{"formula": "AgAl", "sg": "P-6m2, No. 187", "case": "ε_biax = -0.8% in the (0001) plane", "xc": "EAM (force field)", "remark": "doubtful: it relaxed to a cell whose proportions differ from the given one's by over 8%", "volume per atom [Å³ per atom]": 17, "expt.": "unstrained AgAl (R-3m): volume = 17.18 Å³/atom (diffraction)"}
{"formula": "In2GaAlO6", "sg": "R3, No. 146", "xc": "DFT-PBE", "theoretical direct band gap [eV]": 2.240}
{"formula": "Pb2InPO6", "sg": "Pmm2, No. 25", "xc": "DFT-HSE06", "theoretical energy gap [eV]": 2.4}
{"formula": "PbZrNSb", "sg": "P3m1, No. 156", "xc": "DFT-HSE06", "theoretical energy gap [eV]": 0.0}
{"formula": "HfSnTi2O8", "sg": "P2, No. 3", "xc": "DFT-PBEsol", "remark": "doubtful: it includes the strain energy of another functional's geometry", "ΔE_f [eV/atom]": -2.9}
{"formula": "ordered HgSe0.5Te0.5", "sg": "P3m1, No. 156", "case": "+1% [11-20] uniaxial strain", "xc": "DFT-PBEsol", "lowest ω_opt(Γ) (< 0 if imaginary) [1/cm]": 17.95}
{"formula": "FeCo2Ni", "sg": "P4/mmm, No. 123", "case": "in the unit cell of FePt2Ni", "xc": "DFT-PBE", "near-E_F spin polarization [%]": -69.62, "largest local spin magnetic moment μ_spin [μ_B]": 2.917, "direction-averaged Drude plasma frequency [eV]": 5.900, "bare in-plane plasma frequency ω_p,ab [eV]": 5.876, "Drude plasma frequency for light polarized along c [eV]": 5.949, "direction-averaged ρλ [10⁻¹⁶ Ω m²]": 7.486}
{"formula": "TaNbO5", "sg": "C2/m, No. 12", "case": "-1% [010] uniaxial strain", "xc": "PET-OMat-S (machine-learned potential)", "energy difference ΔE with respect to the unstrained lattice [meV atom⁻¹]": 2.230, "uniaxial stress (+ tensile, − compressive) [GPa]": -4.353}
{"formula": "MgS", "sg": "P3m1", "case": "+2% biaxial strain in the (0001) plane", "xc": "DFT (LDA)", "theoretical energy gap [eV]": 2.8}
{"formula": "YAu2P2", "sg": "I4/mmm, No. 139", "case": "in the unit cell of YNi2P2", "xc": "LAK", "density of states within about 0.2 eV of the Fermi energy [states/eV per atom]": 0.345}
{"formula": "ordered Cd0.5Zn0.5O", "sg": "P3m1, No. 156", "xc": "DFT-r2SCAN", "volume per atom [Å³ per atom]": 14}
{"formula": "Mg2GeHgO4", "sg": "R3m, No. 160", "xc": "DFT-r2SCAN", "remark": "doubtful: it includes the strain energy of another functional's geometry", "ΔE_f [eV/atom]": -1.7}
{"formula": "B5AlN4P2", "sg": "Cm", "xc": "PET-OMat-S (machine-learned potential)", "volume per atom [Å³ per atom]": 11}
{"formula": "MnP-type nickel monosilicide", "case": "ε_biax = +2% in the (001) plane", "xc": "DFT-PBE", "remark": "without LO-TO splitting", "top zone-centre optical mode [1/cm]": 378, "expt.": "NiSi (Pnma): highest zone-centre phonon = 398 cm⁻¹ (film, Raman scattering at room temperature)"}
{"formula": "Ge2ZrNbO6", "sg": "P4/mmm, No. 123", "xc": "DFT-PBEsol", "density ρ [g/cm^3]": 5.381, "mean distance to the closest neighbouring atom [Å]": 2.153, "length of lattice vector a [Å]": 4.038, "cell parameter along the c axis [Å]": 8.052, "avg. NN distance at the Nb site (6 neighbors) [Å]": 1.996}
{"formula": "Nb3Ir", "sg": "Pm-3n, No. 223", "xc": "DFT-PBEsol", "density of states within about 0.2 eV of the Fermi energy [states/eV per atom]": 0.682}
{"formula": "NiFe", "sg": "Pm-3m, No. 221", "xc": "DFT-PBE", "density ρ [g/cm^3]": 8.149, "mean distance to the closest neighbouring atom [Å]": 2.475, "length of lattice vector a [Å]": 2.858, "minimum Ni–neighbor distance d_min [Å]": 2.475, "expt.": "NiFe (tetrataenite, P4/mmm): density = 8.275 g/cm³ (calculated from cell)"}
{"formula": "ordered CdS0.5Se0.5", "sg": "P3m1, No. 156", "xc": "DFT-PBE", "lowest ω_opt(Γ) (< 0 if imaginary) [1/cm]": 34.61}
{"formula": "NbP (niobium phosphide)", "sg": "I41md, No. 109", "case": "ε_biax = -1.5% in the (110) plane", "xc": "DFT-PBEsol", "lowest ω_opt(Γ) (< 0 if imaginary) [1/cm]": 188.0}
{"formula": "MgCuO2", "sg": "P4mm, No. 99", "xc": "DFT (LDA)", "remark": "doubtful", "volume per atom [Å³ per atom]": 10}
{"formula": "MnSi2", "sg": "I4/mcm", "xc": "SevenNet-l3i5 (machine-learned potential)", "ΔE_f [eV/atom]": -0.4}
{"formula": "LiMn2F5", "sg": "Cmcm, No. 63", "xc": "DFT-r2SCAN", "largest local spin magnetic moment μ_spin [μ_B]": 4.620}
{"formula": "ordered SnS0.5Se0.5", "case": "2D sheet, in the unit cell of Ge2SSe", "xc": "DFT-PBE", "ionization energy [eV]": 4.2}
{"formula": "In3AsSb2", "sg": "Imm2", "case": "+1.5% uniaxial strain along [100], other dimensions held", "xc": "DFT-PBE", "energy difference ΔE with respect to the unstrained lattice [meV atom⁻¹]": 1.632, "uniaxial stress (+ tensile, − compressive) [GPa]": 0.985}
{"formula": "c-hafnium oxide", "xc": "MACE-MPA-0 (machine-learned potential)", "polycrystalline longitudinal sound velocity [km s⁻¹]": 6.081, "polycrystalline transverse sound velocity [km s⁻¹]": 3.220, "θ_D^el [K]": 483.6, "expt.": "HfO2 (P21/c): Debye temperature = 484 K (polycrystal, from elastic constants, from sonic-resonance elastic moduli)"}
{"formula": "NaCl-type tin antimonide", "xc": "MS2", "ν (Hill average)": 0.297, "polycrystalline longitudinal sound velocity [km s⁻¹]": 3.786, "polycrystalline transverse sound velocity [km s⁻¹]": 2.034, "θ_D^el [K]": 222.7, "expt.": "SnSb (rhombohedral, incommensurately modulated superlattice, R-3m): Debye temperature = 208 K (calorimetric, specific heat)"}
{"formula": "ScInO3", "sg": "Pm-3m, No. 221", "xc": "DFT-PBE", "ΔE_f [eV/atom]": -1.8}
{"formula": "WMoS3Se", "sg": "Cm, No. 8", "case": "ε_biax = -2% in the (100) plane", "xc": "GFN1-xTB (tight binding)", "m_h* (harmonic average over directions) [m_e]": 1.619}
{"formula": "Sr3Zr2HfO9", "sg": "P-3m1, No. 164", "xc": "DFT-PBE", "remark": "doubtful", "m_h* (harmonic average over directions) [m_e]": 1.281}
{"formula": "Ti3C2F", "sg": "P-4m2, No. 115", "xc": "DFT-PBE", "length of lattice vector a [Å]": 2.931, "cell parameter along the c axis [Å]": 8.171, "density ρ [g/cm^3]": 4.414, "mean distance to the closest neighbouring atom [Å]": 2.195}
{"formula": "MnHgTe2", "sg": "P-4m2, No. 115", "xc": "MACE-MPA-0 (machine-learned potential)", "remark": "not the ground state", "lowest ω_opt(Γ) (< 0 if imaginary) [1/cm]": 40.88}
{"formula": "Co3Pt2Ni3", "sg": "P-4m2, No. 115", "xc": "DFT (LDA)", "volume per atom [Å³ per atom]": 11}